Computed values

YBiV2O8 (I-4m2) was studied in DD-RSH-CAM, where its calculated E_gap equals 5.08 eV. As measured, Bi0.5Y0.5VO4 (alloy, I41/amd) has a band gap of 2.7 eV (diffuse reflectance onset).
Within r²SCANh, Ba3As2P4N8O6 (P-1) (uniaxial strain ∥ [001]: -2.4%) is found to have a calculated E_gap of 5.27 eV.